Ba4Cd4SiGe3 (I4mm) was studied in SevenNet-0 (machine-learned potential), where its V/N equals 29.7 Å³ per atom.

Within r2SCAN, Li1 O1 (No. 12) (uniaxial [010] strain of -1.2%) is found to have a directionally averaged lattice thermal conductivity κL at 300 K of 11.30 W/(m K) and a mean κ_lat of the monoisotopic crystal at T = 300 K of 11.38 W/(m K).

Within LDA, Cd1 Mg1 O4 V1 (No. 8) is found to have a highest spin moment of any atom of 0.965 μ_B.

In experiments on unstrained HfO2 (P21/c), the volume is 11.53 Å³/atom (diffraction). Within HISS, tetragonal HfO2 (under biaxial strain of +2.4% in the (100) plane) is found to have a V/N of 11.3 Å³ per atom.

C1 Hf1 V2 (No. 65) was studied in PBEsol+DMFT, where its computed Eg equals 0.00 eV.

Within r²SCAN+D3(BJ), Ba2 O9 Sr1 W2 (No. 166) is found to have a mean electronic dielectric constant ε∞ of 4.453, a long-wavelength refractive index n∞ averaged over polarisation directions of 2.110 and an extraordinary minus ordinary refractive index of -0.127.

ordered Pb2Si0.5Ge2.5 (No. 8) was studied in PET-OMat-S (machine-learned potential), where its bulk modulus B0 equals 40 GPa.

Within HSE06+D3(BJ), C1 N2 O1 S2 (No. 19) (4 GPa) is found to have a V/N of 14.3 Å³ per atom.

Within r2SCAN, Mo1 Ta2 Ti1 (No. 123) is found to have a V/N of 17.1 Å³ per atom.

Within r2SCAN, ordered In0.125Ga0.5Al0.375Sb (No. 160) (remark: without LO-TO splitting) is found to have a highest phonon wavenumber at q = 0 (without LO–TO splitting) of 327 cm-1.

ordered Si0.25Ge0.75O2 (No. 81) was studied in HSE06, where its unit-cell parameter a equals 5.059 Å, its c-axis lattice parameter equals 7.559 Å, its mass density equals 3.210 g/cc, its average nearest-neighbor distance equals 1.688 Å, its min. Si–1NN distance equals 1.622 Å and its longest Si–X distance (X = first-shell neighbor) equals 1.622 Å.

Cs1 Nb1 O3 (No. 99) was studied in RPA@r²SCAN, where its ΔHf equals -2.60 eV/atom.

Au1 Ir1 Mn1 Pt1 (No. 47) was studied in PET-OMat-S (machine-learned potential) (remark: not the ground state; without LO-TO splitting), where its highest phonon wavenumber at q = 0 (without LO–TO splitting) equals 195 cm-1.

coesite (SiO2) (No. 15) (under biaxial strain of -1% in the (010) plane) was studied in non-SCC DFTB (tight binding), where its strain-induced change in total energy equals 1.683 meV per atom and its average in-plane stress (σxx + σyy)/2 (tensile > 0) equals -2.450 GPa.

When unstrained ZrS (NaCl type, Fm-3m) is measured, the band gap is 0 eV (a metal, no gap). WC-type ZrS (No. 187) (under biaxial strain of -2% in the (10-10) plane) was studied in HISS (remark: doubtful), where its computed Eg equals 0.20 eV.

Experimentally, Cu2HgI4 (I-42m) has a band gap of 1.96 eV (film, optical measurement). Within HSE06, β-Cu2HgI4 (I-42m) (-1.5% uniaxial strain along [001]) is found to have a computed Eg of 1.95 eV.

In experiments on InP0.2As0.8 (alloy, F-43m), the thermal conductivity is 0.15 W/(cm K) (polycrystal, 300 K, melt-grown). Within PET-MAD-S 1.6 (machine-learned potential), ordered InP0.2As0.8 (No. 44) is found to have a minimum optical phonon frequency ω_min at the Γ point (imaginary modes negative) of 44.06 cm-1, a directionally averaged lattice thermal conductivity κL at 300 K of 21.50 W/(m K) and a mean κ_lat of the monoisotopic crystal at T = 300 K of 21.53 W/(m K).

Within MACE-MPA-0 (machine-learned potential), Bi2 O1 Sr4 (No. 139) is found to have a maximum phonon frequency at Γ (simulation cell) of 241.8 cm-1.

Ga4NPSbAs (I-4) was studied in HSE06, where its conduction-band effective mass equals 0.10 mₑ.

Within LAK, Au2 Ca1 Ge1 S4 (No. 23) (lattice parameters set to CaAg2GeS4 values) is found to have a computed Eg of 0.26 eV.

ordered Sr0.5Ca1.5Ga (No. 99) was studied in OFR2 (remark: doubtful), where its N(E) within ~0.2 eV of EF equals 0.676 states/eV per atom.

BaMg2SeS2 (Immm) was studied in PET-OMat-S (machine-learned potential), where its V/N equals 24.6 Å³ per atom.

Measurements on unstrained Ba1 F6 Si1 (rhombohedral, R-3m) find a density of 4.29 g/cm³. Within r2SCAN, Ba1 F6 Si1 (No. 225) (under biaxial strain of +4.5% in the (001) plane) is found to have a mass density of 2.725 g/cc, an average nearest-neighbor distance of 1.810 Å, a min. Si–1NN distance of 1.696 Å, a longest Si–X distance (X = first-shell neighbor) of 1.709 Å and a strain perpendicular to the (001) plane of -0.791 %.

Ba1 Cr1 F6 (No. 166) was studied in WC, where its magnetic moment per atom equals 0.25 Bohr magnetons per atom.

Mo3 Se2 Te4 (No. 156) was studied in r²SCAN+rVV10, where its mass density equals 7.164 g/cc, its average nearest-neighbor distance equals 2.658 Å, its unit-cell parameter a equals 3.457 Å and its avg. NN distance at the Mo site (6 neighbors) equals 2.658 Å.

Within rev-vdW-DF2, F2 H1 Li3 (No. 164) is found to have a ΔHf of -2.18 eV/atom.

Within r2SCAN, C1 Hf2 N3 Ti4 (No. 5) is found to have an average bond length from N to its 6 closest atoms of 2.139 Å and an average bond length from C to its 6 closest atoms of 2.144 Å.

ordered Ti0.5Hf0.5S0.5Se1.5 (No. 156) (1 GPa) was studied in rVV10, where its minimum optical phonon frequency ω_min at the Γ point (imaginary modes negative) equals 29.00 cm-1.

Measurements on Ca3 O1 Si1 (Pnma) find a volume of 20.98 Å³/atom (diffraction). Ca3 O1 Si1 (No. 74) was studied in r2SCAN, where its V/N equals 20.9 Å³ per atom.

Within r2SCAN, A15 V3Ge is found to have a N(E) within ~0.2 eV of EF of 1.407 states/eV per atom.

Within LDA, C2 Zr3 (No. 164) is found to have a V/N of 15.0 Å³ per atom.

Within mBEEF, Co1 Fe2 Pt2 (No. 107) is found to have a N(E) within ~0.2 eV of EF of 0.532 states/eV per atom, an electron spin polarization in an energy window around EF of -48.36 % and a highest spin moment of any atom of 3.229 μ_B.